DFT results

## HfTi3N4 (space group C2/m)
r2SCAN meta-GGA results
volume per atom: 10 Å³/atom

## α-aluminum fluoride, fixed GaF3 cell
r2SCAN meta-GGA results
average nearest-neighbor distance: 1.821 Å
avg. NN distance at the Al site (6 neighbors): 1.821 Å

## PdCrO2 (palladium chromium oxide) (space group C2/m)
GGA-PBEsol results
electronic DOS in a window of about ±0.4 eV centered on the Fermi energy: 0.357 states/eV per atom
max. atomic spin moment ms: 2.603 μB
experiment: PdCrO2 (R-3m): ordered moment 2.2 μB (for Cr, at 2 K, by neutron diffraction, on a single crystal)

## CaScGa8 intermetallic (space group C2/m)
GGA-PBEsol results
avg. NN distance at the Ca site (20 neighbors): 3.494 Å

## TaMn intermetallic (space group Cmmm)
GGA-PBE results
DOS at EF: 0.997 states/eV per atom
mean Fermi velocity ⟨vF⟩: 4.062 10⁵ m/s
spin polarization ratio near the Fermi energy: 39.58 %
max. atomic spin moment ms: 0.844 μB

## BiIn2GaO6 (space group R3)
PET-MAD-S 1.6 (machine-learned potential) results
volume per atom: 13 Å³/atom

## MgY2C2 (magnesium yttrium carbide) (space group P-6m2)
GGA-PBEsol results
volume per atom: 18 Å³/atom

## YAlGa2N4 (yttrium aluminum gallium nitride) (space group I-4), uniaxial strain ε = +1.6% along [001]
GGA-PBEsol results
hole effective mass (harmonic mean over directions): 1.793 m_e
E_strain: 0.747 meV per atom
axial stress under uniaxial loading (tensile positive): 1.277 GPa